Calculated properties

compound  symmetry  theory  remark  computed bandgap [eV]  observed
HoIrSi₃  No. 107  r2SCAN  4f levels left out  0.00  -
P₂Pd₃S₈  No. 164  r²SCAN+rVV10  -  1.69  optical gap = 2.0 eV (roughly, at 300 K, from a Tauc plot of transmittance, on an exfoliated single crystal)
BeK₄O₄Zn  No. 23  r2SCAN  -  3.34  -
MoO₆Te  No. 148  HSE06  -  2.92  -
BaNa₃O₄Y  No. 8  r2SCAN  -  3.10  -
AlC₂Zr₃ MAX phase  -  r2SCAN  -  0.00  -
CrO₅Pb₂  No. 12  r2SCAN  -  1.92  CrO5Pb2 (C2/m): band gap = 2.4 eV (film, spectral photoconductivity)
Al₂S₂Se  No. 109  HSE06  -  3.81  -
Li₄S₄Ti  No. 82  r²SCAN+rVV10  -  1.74  -
Cu₂I₃Rb  No. 63  HSE06  -  3.60  -
CuIKr  No. 129  DD-r²SCANH with spin-orbit coupling  -  4.59  -
Cl₆IrNa₃  No. 163  HSE06  -  3.78  -
CdF₆Mg₂  No. 162  HSE06  -  7.26  -
NbRh₄  No. 166  PBE  -  0.00  -
Ba₃NaO₆Ta  No. 167  an optimally tuned hybrid with spin-orbit coupling  -  5.68  -
BaMgPF  P4/nmm  r2SCAN  -  2.13  -
Al₂F₃H₃  No. 148  HSE06  -  4.60  -
CsRhP  P4/nmm  vdW-DF3-opt2  -  0.00  -
GdOPZn  No. 166  HSE06  -  2.06  -
AgS₈Sm₅  No. 82  HSE06  4f levels left out  2.39  -
BiCaIO₂  No. 63  DD-r²SCANH with spin-orbit coupling  -  4.22  -
Cl₃Y  No. 63  HSE06  -  4.84  -
Cd₄GeSe₆  No. 9  HSE06  -  1.66  band gap = 1.77 eV (single crystal, direct, photocurrent quantum yield spectra)
CMgN₂  No. 194  HSE06  -  4.97  -
Pd₂Th  No. 139  r2SCAN  -  0.00  -
BiS₃Sb  No. 62  HSE06  -  1.90  -
Ba2MgAl4Si  P4mm  PBE  -  0.00  -
GeLi₂O₆Te  No. 146  HSE06  -  5.26  band gap = 4.65 eV (powder, diffuse reflectance)
Nb3TeCl7  P3m1  HSE06  -  1.58  -
Cl₃Tl  No. 190  HSE06  -  2.57  -
Ag₃F₆In  No. 14  HSE06  -  2.73  -
BrCdCl  No. 87  HSE06  -  4.09  -